DFT results

We ran r2SCAN on the (010) surface of Ni3In2Sb2 (Cm) (6.1 Å film) and found that its vacuum work function is 4.54 eV. When a 2D sheet of ScGaS₃ (P3m1, no. 156) (2 monolayers) is calculated with LDA (remark: doubtful), the vacuum work function is 3.89 eV. We ran r2SCAN on Bi substituting for Ta (Bi_Ta) in a sheet of TaS₂ (sublattice concentration 1/12) and found that its vacuum work function is 5.23 eV. When the (100) surface plane of Ti₂PtPdSi₂ (Pmn2₁, no. 31) (5.7 Å thick layer) is calculated with RPBE, the vacuum work function is 4.33 eV. We ran WC on the (110) surface of Ru2PtNi (P4mm) (7.6 Å film) and found that its vacuum work function is 5.20 eV. We ran PBE on the (110) surface of LiBi (P4/mmm) (4.7 Å film) and found that its vacuum work function is 3.45 eV. We ran r2SCAN on the (0001) surface plane of hcp Fe (3.8 Å thick layer) (remark: doubtful) and found that its vacuum work function is 5.14 eV. Experiment gives Fe (bcc, Im-3m) a work function of 4.6 eV. We ran WC on the (11-20) surface plane of PtNiAl₃ (P3m1, no. 156) (8.2 Å thick layer) and found that its vacuum work function is 4.59 eV. When the (110) surface plane of Fe₂CoPd (P4/mmm, no. 123) (5.8 Å thick layer) is calculated with PBE, the vacuum work function is 4.71 eV. When the (101) surface plane of CuO (P4₂/mmc, no. 131) (7.7 Å thick layer) is calculated with revPBE+D3(BJ), the vacuum work function is 5.36 eV. In experiments on CuO (tenorite, C2/c), the work function is 5.3 eV. We ran LDA on the (001) surface plane of rock-salt TiN (10.4 Å thick layer) and found that its vacuum work function is 3.19 eV. In experiments on TiN (Fm-3m), the work function is 4.7 eV. We ran LDA on the (111) surface plane of face-centered cubic Ni (8.0 Å thick layer) and found that its vacuum work function is 5.33 eV. Measurements on it find a work function of 5.42 eV ((111) face, photoemission). We ran PBE on the (100) surface plane of Pd₂HgCoO₄ (C2/m, no. 12) (17.7 Å thick layer) and found that its vacuum work function is 3.84 eV. When the (001) surface plane of MnP (Pnma, no. 62) (5.8 Å thick layer) is calculated with PBE (remark: doubtful), the vacuum work function is 5.21 eV. We ran revPBE on the (001) surface plane of NiAl₄ (I4/m, no. 87) (7.7 Å thick layer) and found that its vacuum work function is 4.07 eV. We ran PBE+D2 on the (100) surface of RuNi (C2/m) (16.7 Å film) and found that its vacuum work function is 4.97 eV. We ran PBEsol on a film with its surfaces parallel to the (10-10) planes of NiZnSn₂ (around 7 angstroms thick, outermost tin swapped out for aluminum) and found that its vacuum work function is 4.31 eV. We ran PBE on the (100) surface plane of ordered PtGe₀.₅Si₀.₅ (Pmn2₁, no. 31) (7.3 Å thick layer) and found that its vacuum work function is 4.73 eV. We ran PBEsol on the (10-10) surface plane of MoC (P6₃/mmc, no. 194) (7.5 Å thick layer) and found that its vacuum work function is 4.66 eV. Measurements on MoC (phase not stated) find a work function of 3.8 eV. When the (110) surface plane of TiHfCN (P4/mmm, no. 123) (4.4 Å thick layer) is calculated with WC, the vacuum work function is 2.93 eV. When a film with its surfaces parallel to the (010) planes of FeB₄ (around 8 angstroms thick, outermost boron swapped out for phosphorus) is calculated with PBEsol, the vacuum work function is 5.22 eV. We ran PBE on the (11-20) surface plane of Nb₂C (P-3m1, no. 164) (6.3 Å thick layer) and found that its vacuum work function is 3.35 eV. When the (11-20) surface of ScTaC2 (R-3m) (9.5 Å film) is calculated with PBE, the vacuum work function is 3.62 eV. We ran PBEsol on the (001) surface plane of B1 ZrC (4.7 Å thick layer) and found that its vacuum work function is 3.09 eV. In the lab, ZrC (Fm-3m) shows a work function of 3.8 eV. We ran r2SCAN on the (110) surface of B2 NiAl (Pm-3m) (4.0 Å film) and found that its vacuum work function is 4.85 eV. Experiment gives it a work function of 4.81 eV (CsCl structure (B2), (110) face, photoemission low-energy cutoff). We ran PBEsol on the (010) surface plane of BaSrCuO₃ (Imm2, no. 44) (6.0 Å thick layer) and found that its vacuum work function is 3.26 eV. We ran PBE+D3(BJ) on a sheet of ZrSeTe (P3m1) (4 layers) (remark: doubtful) and found that its vacuum work function is 4.87 eV. We ran PBEsol on the (100) surface plane of Ti₂GaSeS₂ (C2, no. 5) (10.6 Å thick layer) and found that its vacuum work function is 3.91 eV. We ran PBE on the (110) surface plane of NiIr (P4/mmm, no. 123) (15.1 Å thick layer) and found that its vacuum work function is 5.24 eV. When the (110) surface of ZrSi2 (Cmcm) (7.1 Å film) is calculated with r2SCAN, the vacuum work function is 3.03 eV. Experiment gives ZrSi2 (Cmcm) a work function of 3.8 eV (298 K). We ran r2SCAN+D3(BJ) on a 2D sheet of ordered Sn₀.₅Ge₀.₅Te₂ (remark: doubtful) and found that its vacuum work function is 5.25 eV. When the (110) surface of rock-salt ZrN (Fm-3m) (4.8 Å film) is calculated with PBE, the vacuum work function is 3.06 eV. When ZrN (Fm-3m) is measured, the work function is 3.9 eV.